Simulation summary

| compound | space group | method | average volume per atom [Å3/atom] | experiment |
|---|---|---|---|---|
| uranium hafnium nitride (UHf$_{4}$N$_{6}$) | Cmcm | r²SCAN+rVV10 | 12.3 | - |
| Ho2O2(CN2) | P-3m1 | r²SCAN+rVV10 | 13.5 | - |
| lithium magnesium nickel oxide (Li$_{3}$MgNi$_{4}$O$_{8}$) | R$\bar{3}$m | r2SCAN | 8.6 | - |
| PtTh3Te2 | P4/mmm | r²SCAN+rVV10 | 26.9 | - |
| Ba$_{2}$Si$_{3}$O$_{8}$ | P2$_{1}$/c | r2SCAN | 15.8 | volume = 15.64 Å³/atom (diffraction) |
| α-Bi$_{2}$Ti$_{4}$O$_{11}$ | - | r²SCANh | 12.2 | volume = 12.20 Å³/atom (diffraction) |
| yttrium gallium silicide (Y$_{6}$GaSi$_{2}$) | P$\bar{6}$2m | PBEsol | 24.6 | - |
| β-Ag$_{2}$MoO$_{4}$ | - | r2SCAN | 14.3 | volume = 14.45 Å³/atom (298 K, diffraction) |
| defect chalcopyrite HgGa$_{2}$Se$_{4}$ | I$\bar{4}$ | r2SCAN | 26.1 | - |
| scandium zirconium nitride (ScZrN$_{2}$) | R$\bar{3}$m | r2SCAN | 11.7 | - |
| ilmenite-type LiNbO3 | R-3 | r2SCAN | 11.1 | volume = 11.26 Å³/atom (diffraction) |
| NdFe2P2 | I4/mmm | r2SCAN | 16.2 | - |
| sodium copper fluoride (Na$_{2}$CuF$_{4}$) | P2$_{1}$/c | r²SCAN+U | 12.0 | volume = 12.26 Å³/atom (diffraction) |
| CaLaCrMoO6 | Pc | r2SCAN | 11.9 | - |
| IrBi2 | P21/c | r2SCAN | 25.1 | - |
| scandium hafnium antimonide (ScHfSb) | P4/nmm | r2SCAN | 22.9 | - |
| PdIr2F9 | P321 | r2SCAN | 13.6 | - |
| bcc Fe | - | r2SCAN | 11.8 | volume = 11.78 Å³/atom (298 K, diffraction) |
| yttrium palladium silicide (Y$_{3}$Pd$_{2}$Si$_{3}$) | Cmcm | r2SCAN | 19.6 | - |
| rubidium tungsten selenide (Rb$_{2}$WSe$_{4}$) | Pnma | r²SCAN+rVV10 | 33.0 | - |
| cerium hafnium oxide (CeHf$_{7}$O$_{16}$) | P1 | r2SCAN | 11.5 | - |
| Bi$_{4}$Te$_{3}$S$_{3}$ | R3m | HSE06+D3 | 28.3 | - |
| rubidium thorium fluoride (RbThF$_{5}$) | P2$_{1}$/c | r2SCAN | 16.2 | - |
| AgSbSe | Pnma | r²SCAN+rVV10 | 28.9 | - |
| magnesium scandium chromium selenide (Mg$_{2}$ScCr$_{3}$Se$_{8}$) | R$\bar{3}$m | r2SCAN | 22.7 | - |
| MnAsO4 | P21/c | r2SCAN | 12.0 | volume = 11.89 Å³/atom (293 K, diffraction) |
| bismuth titanium oxide (Bi$_{2}$TiO$_{5}$) | Cmc2$_{1}$ | HSEsol | 15.1 | - |
| Mg$_{2}$Si$_{3}$O$_{8}$ | C2/m | r²SCAN+rVV10 | 9.0 | - |
| Sc2SeS2 | Fddd | r²SCAN+rVV10 | 22.0 | - |
| Zr2S3 | Fddd | r2SCAN | 20.5 | - |
| zinc sulfide (ZnS) | P6$_{2}$22 | HSE06+D3 | 17.3 | ZnS (10-layer polytype, P63mc): volume = 19.76 Å³/atom (diffraction) |
| scandium ruthenium boride (Sc$_{3}$RuB$_{7}$) | Cmcm | r2SCAN | 10.2 | - |